With r2SCAN, we obtain for tetragonal KLaSn$_2$O$_6$ in No. 123 (+2.4% biaxial strain parallel to (001)) a mean in-plane stress (negative in compression) of 7.207 GPa.

Calculations on hexagonal Ti$_3$Ni$_3$SiGe$_2$ in No. 189 with PBE yield a density of 6.623 g/cm³, a mean nearest-neighbour (NN) spacing of 2.459 Å, a cell length a of 6.235 Å, a length of lattice vector c of 3.671 Å and a ⟨d⟩ from the Ni site to its 12 NNs of 2.673 Å.

Calculations on monoclinic HfGe$_2$N$_4$ in No. 6 with PBE yield a density of 6.407 g/cm³, a mean nearest-neighbour (NN) spacing of 1.891 Å, a cell length a of 8.201 Å, a length of lattice vector b of 3.227 Å, a length of lattice vector c of 8.269 Å and a ∠(a, c) of the conventional cell of 115.9 °.

Calculations on trigonal Co$_3$NiSiSn in No. 156 with SevenNet-0 (machine-learned potential) yield a lowest zone-center optical phonon frequency (negative if imaginary) of 105.1 cm-1.

Calculations on LuGa3 in Pm-3m with LDA yield a D(E) averaged from about 0.2 eV below to about 0.2 eV above E$_F$ of 0.401 states/eV per atom.

Calculations on InGa2AlAs4 in Pm with PBEsol yield a conduction-band effective mass of 0.04 m_0.

With PBE+D3(BJ), we obtain for tetradymite-type Sb$_2$SeTe$_2$ in No. 166 (-1% biaxial strain parallel to (0001)) (remark: without LO-TO splitting) a highest phonon wavenumber at q = 0 (without LO–TO splitting) of 183 cm-1. In the lab, unstrained Sb2SeTe2 (rhombohedral tetradymite-type, R-3m) shows a highest zone-centre phonon of 168 cm⁻¹ (300 K, polarised micro-Raman).

With PBE+U, we obtain for Ca3CoIrO6 in C2/c a largest atomic spin magnetic moment of 2.640 Bohr magnetons.

Calculations on hexagonal TaMoS$_2$Se$_2$ in No. 187 with r2SCAN (remark: doubtful: it includes the strain energy of another functional's geometry) yield a formation energy per atom of -0.90 eV/atom.

Calculations on BaBe3O4 in P-62c with PBE yield a K$_0$ of 132 GPa.

With WC, we obtain for tetragonal WMoO$_6$ in No. 123 (remark: doubtful) a D(E) averaged from about 0.2 eV below to about 0.2 eV above E$_F$ of 0.087 states/eV per atom.

With LDA, we obtain for an atomically thin sheet of WTeSe (remark: doubtful) an electron affinity χ of 3.39 eV.

With PBEsol, we obtain for θ-Al$_2$O$_3$ (-4.5% biaxial strain parallel to (001)) a conduction-band effective mass of 0.40 m_0.

Calculations on tetragonal Ba$_2$ZrRuO$_6$ in No. 139 (with the lattice vectors of Sr$_2$ZrRuO$_6$) with optB88-vdW yield a total magnetic moment per atom of 0.20 Bohr magnetons per atom.

Calculations on orthorhombic HfNbTi$_2$Si$_4$ in No. 47 (-1% biaxial strain parallel to (001)) with PBEsol yield a cell length a of 3.582 Å, a length of lattice vector b of 4.399 Å, a length of lattice vector c of 7.645 Å, a density of 6.610 g/cm³, a mean nearest-neighbour (NN) spacing of 2.591 Å and a minimum first-shell coordination distance d$_{min}$ of Si of 2.555 Å.

With PBE, we obtain for rhombohedral In$_2$AlGaNAs$_3$ in No. 160 a formation energy per atom of -0.05 eV/atom.

Calculations on orthorhombic Sr$_2$WO$_5$ in No. 62 (+2% biaxial strain parallel to (001)) with PBE yield a maximum distance from O to its first-shell neighbors of 2.118 Å and a strain along the (001) plane normal of -1.710 %.

Calculations on monoclinic YIn$_2$Al$_2$N$_5$ in No. 8 (uniaxial strain ε = +1% along [010]) with PBE yield a conduction-band effective mass of 0.22 m_0.

With PET-OMat-S+D3(BJ) (machine-learned potential), we obtain for GaAl2N3 in C222 (at 2.5 GPa) a volume per atom of 10.6 Å³/atom.

With PBEsol, we obtain for orthorhombic Fe$_2$Co$_3$PtNi$_2$ in No. 47 (-2% biaxial strain parallel to (001)) a cell length a of 3.512 Å, a length of lattice vector b of 3.526 Å, a length of lattice vector c of 7.165 Å, a density of 11.25 g/cm³, a mean nearest-neighbour (NN) spacing of 2.462 Å and a minimum first-shell coordination distance d$_{min}$ of Ni of 2.468 Å.

With LDA, we obtain for rhombohedral IrCo in No. 166 (under uniaxial strain of +3.6% in the [11$\bar{2}$0] direction, other dimensions fixed) a total magnetic moment per atom of 0.00 Bohr magnetons per atom.

With GFN1-xTB (tight binding), we obtain for tetragonal SiC in No. 119 (+1% biaxial strain parallel to (001)) a volume per atom of 11.6 Å³/atom. As measured, unstrained SiC (R3m) has a volume of 10.34 Å³/atom (diffraction).

Calculations on monoclinic Ge$_3$SnO$_8$ in No. 10 with r2SCAN yield a conduction-band effective mass of 0.24 m_0.

Calculations on tetragonal ZrO$_2$ (+1.2% biaxial strain parallel to (001)) with rigid-ion Morse (force field) (remark: doubtful) yield a volume per atom of 11.2 Å³/atom. In the lab, unstrained ZrO2 (P42/nmc) shows a volume of 11.16 Å³/atom (diffraction).